First-principles data

## NaBaAs in F-43m
GGA-PBEsol results
m_e*: 0.20 m_0

## NiPdSn4 in R-3m, at the lattice parameters of CoNiSn4
HSE results
calculated VBM–CBM gap: 0.00 eV

## CrB-type ScSi in Cmcm
HSE results
remark: without LO-TO splitting
highest phonon wavenumber at q = 0 (without LO–TO splitting): 402 1/cm

## Re2CoZn in P4mm
LDA results
calculated VBM–CBM gap: 0.00 eV

## ordered Mg0.5Cd0.5S0.5Se0.5 in P3m1, -0.5% (0001) biaxial strain
LDA results
strain-induced change in total energy: 0.382 meV/atom
average in-plane stress (σ_xx + σ_yy)/2 (tensile > 0): -0.463 GPa

## ordered CsBa0.25Sr0.75Bi in I-42m
GGA-PBEsol results
remark: doubtful
hole conductivity effective mass (directional harmonic mean): 0.834 m_0

## Br5PRb2 in I4mm
HISS results
mean atomic volume: 35.9 Å3/atom

## cubic antiperovskite Mg3NSb, at a pressure of 6 GPa
optB88-vdW results
mean atomic volume: 15.9 Å3/atom

## ordered Ba0.5Ca0.5 in P4/mmm
GGA-PBEsol results
density of states N(E) averaged over approximately E_F ± 0.2 eV: 1.701 states/eV per atom
mean Fermi speed: 2.493 10⁵ m/s
Drude plasma energy ħω_p averaged over directions: 2.591 eV
orientation-averaged ρλ product: 19.86 10⁻¹⁶ Ω m²

## SrMg2Zr2O7 in Imm2
GGA-PBEsol results
remark: doubtful
m_e*: 0.84 m_0

## Hf2O6PbSr in Imm2, uniaxial [001] strain of +2%, laterally clamped
r²SCAN results
frequency of the lowest Γ-point optical mode (negative values denote imaginary frequencies): 37.13 1/cm
average high-frequency dielectric constant: 4.869
directionally averaged long-wavelength refractive index: 2.207

## Al2As2Ga2SeSn in C2
r²SCAN0 results
calculated VBM–CBM gap: 2.28 eV

## ordered Cd0.8Hg0.2S0.8Se0.2 in R3m
GGA-PBEsol results
second-order elastic constant C13: 42.14 GPa
second-order elastic constant C33: 92.54 GPa
second-order elastic constant C44: 14.29 GPa
Poisson's ratio (Voigt–Reuss–Hill average): 0.370
polycrystalline P-wave velocity: 3.817 km s⁻¹
transverse acoustic velocity v_T in polycrystalline form: 1.733 km s⁻¹

## BaY2ZnSe5 in I4/mcm
GGA-PBEsol results
frequency of the lowest Γ-point optical mode (negative values denote imaginary frequencies): 57.13 1/cm

## Hf2Mo in Cmcm
r²SCAN results
remark: without LO-TO splitting
highest phonon wavenumber at q = 0 (without LO–TO splitting): 192 1/cm

## C4Ge2NbSi5 in P3m1
r²SCAN results
calculated density: 4.311 g/cm^3
average nearest-neighbor distance: 1.977 Å
length of lattice vector a: 3.261 Å
c lattice constant: 17.84 Å
mean distance d_avg of the 3 nearest atoms from the Nb site: 2.094 Å

## BaPt3 in R-3m
PET-OMat-S (machine-learned potential) results
second-order elastic constant C44: 2.09 GPa
Poisson's ratio (Voigt–Reuss–Hill average): 0.348

## ordered W0.25Mo0.75 in Immm, at the lattice parameters of TiMo3
HSE results
remark: without LO-TO splitting
highest phonon wavenumber at q = 0 (without LO–TO splitting): 280 1/cm

## B3KS5 in P1, +2.4% strain applied along the [010] axis
GGA-PBEsol results
strain-induced change in total energy: 4.386 meV/atom
uniaxial stress (tension positive): 2.881 GPa

## zinc-blende BP
r²SCAN results
remark: without LO-TO splitting
highest phonon wavenumber at q = 0 (without LO–TO splitting): 820 1/cm
expt.: highest zone-centre phonon 794 cm⁻¹ (zinc blende, 300 K, Raman scattering)

## hexagonal graphite (C), +1% strain applied along the [1-100] axis
HSE results
calculated VBM–CBM gap: 0.00 eV
expt.: unstrained C (graphite, P63/mmc): band gap 0.0 eV (0 K)

## Ag2Cl6NaSc in R3
r²SCAN+rVV10 results
formation energy: -1.69 eV per atom

## BaPdTe in F-43m
GW (G0W0 from r²SCAN) results
calculated E_g^dir: 1.131 eV

## AsIn6N2P3 in P3m1
MACE-MPA-0 (machine-learned potential) results
remark: without LO-TO splitting
highest phonon wavenumber at q = 0 (without LO–TO splitting): 498 1/cm

## CaCuNiSi in P-6m2
PET-OMat-S (machine-learned potential) results
second-order elastic constant C44: 21.01 GPa
Poisson's ratio (Voigt–Reuss–Hill average): 0.276
polycrystalline P-wave velocity: 5.277 km s⁻¹
transverse acoustic velocity v_T in polycrystalline form: 2.933 km s⁻¹
Θ_D (elastic): 374.9 K

## CoGa3Ni2 in P4/mmm, at a pressure of 2 GPa
r²SCAN results
remark: without LO-TO splitting
highest phonon wavenumber at q = 0 (without LO–TO splitting): 244 1/cm

## AlP in P4_2/mnm, at the lattice parameters of AlAs
GGA-PBEsol results
frequency of the lowest Γ-point optical mode (negative values denote imaginary frequencies): 76.34 1/cm

## ordered K0.5Rb0.5F2 in Cmmm
HSE results
mean atomic volume: 18.5 Å3/atom

## AsB5N2P2 in Imm2
r²SCAN results
calculated density: 3.811 g/cm^3
average nearest-neighbor distance: 1.813 Å
length of lattice vector a: 3.003 Å
lattice constant b: 3.012 Å
c lattice constant: 21.09 Å
average B-site bond length (first coordination sphere): 1.818 Å

## La2AgAl7 in P-4m2
PET-MAD-S 1.6 (machine-learned potential) results
remark: without LO-TO splitting
highest phonon wavenumber at q = 0 (without LO–TO splitting): 373 1/cm

## LaLuO3 in P-6m2
r²SCAN+D3(BJ) results
highest Γ-point phonon frequency of the simulation cell: 638.2 1/cm

## Ni2O6SbSc in R3
PBEsol+U results
remark: not the ground state
largest atomic spin magnetic moment: 1.753 μ_B
expt.: ordered moment 1.72 μB (for Ni, 4 K, neutron powder diffraction)